At the EAM (force field) level, PtNi3Cu3Al (space group R3m) (remark: without LO-TO splitting) shows a highest zone-center phonon of 313 cm⁻¹.
At the HSE06+D3 level, beta-InSe (space group P63/mmc) (-1% uniaxial strain along [0001]) (remark: without LO-TO splitting) shows a highest zone-center phonon of 230 cm⁻¹. Experimentally, unstrained InSe (P63/mmc) has a highest zone-centre phonon of 227 cm⁻¹ (micro-Raman at room temperature).
According to DFT (PBEsol), Co2WGe2 (space group I4/mmm) (remark: without LO-TO splitting) has a highest zone-center phonon of 359 cm⁻¹.
At the DFT (PBEsol) level, Ca2ZrO2Se2 (space group I4/mmm) (remark: without LO-TO splitting) shows a highest zone-center phonon of 520 cm⁻¹.
According to EAM (force field), Zr6W (space group R-3) (remark: without LO-TO splitting) has a highest zone-center phonon of 204 cm⁻¹.
According to DFT (PBEsol), TiIrCoRu (space group F-43m) (remark: without LO-TO splitting) has a highest zone-center phonon of 207 cm⁻¹.
At the DFT (PBEsol) level, CoCu5 (space group P2/m) (remark: without LO-TO splitting) shows a highest zone-center phonon of 271 cm⁻¹.
According to SevenNet-l3i5 (machine-learned potential), Fe7Pd2 (space group P-3m1) (remark: without LO-TO splitting) has a highest zone-center phonon of 221 cm⁻¹.